Within MACE-MPA-0+D3(BJ) (machine-learned potential), Ca2O4Si in P21/m is found to have an incompressibility of 77 GPa. As measured, Ca2O4Si (P21/c) has a bulk modulus of 103 GPa (powder).
Within PBEsol, intermetallic Mn3Co2PtNi2 in Fmm2 (remark: doubtful) is found to have an incompressibility of 197 GPa.
Within MACE-MPA-0 (machine-learned potential), intermetallic Cr8Ru in I4/mmm is found to have an incompressibility of 199 GPa.
Mn4FePtCo4 in P4mm was studied in r2SCAN, where its incompressibility equals 178 GPa.
intermetallic ZrAlNi6 in P4/mmm (on the lattice of ZrCoNi6) was studied in PBEsol, where its incompressibility equals 213 GPa.
O2S2SnSr2 in C2/m was studied in PBEsol, where its incompressibility equals 65 GPa.
Ta4AlW5 in P4/mmm was studied in PBEsol, where its incompressibility equals 252 GPa.
Ne in Fm-3m was studied in r2SCAN+D3(BJ), where its incompressibility equals 4 GPa. As measured, Ne (solid, Fm-3m) has a bulk modulus of 1 GPa.
Within PBEsol, Cd2AlIn3Se8 in R-3m is found to have an incompressibility of 61 GPa.
hafnium tungsten silicide (HfWSi) in P-62m was studied in PET-OMat-S (machine-learned potential), where its incompressibility equals 192 GPa.
rubidium thallium scandium selenide (RbTlSc2Se4) in P-6m2 (on the lattice of RbTlSc2S4) was studied in HSE06, where its incompressibility equals 73 GPa.
Within PBEsol, Ti8Ru3Ag in P4/mmm is found to have an incompressibility of 159 GPa.
La2Sc3GaN6 in Pm was studied in PET-OMAD-S (machine-learned potential), where its incompressibility equals 148 GPa.
Within EAM (force field), WCu3Ni4 in I4/mmm is found to have an incompressibility of 149 GPa.
calcium cerium silver sulfide (Ca2CeAgS4) in P2/m was studied in MACE-MPA-0 (machine-learned potential), where its incompressibility equals 52 GPa.
PdCu2Ag in P4/mmm was studied in LDA, where its incompressibility equals 181 GPa.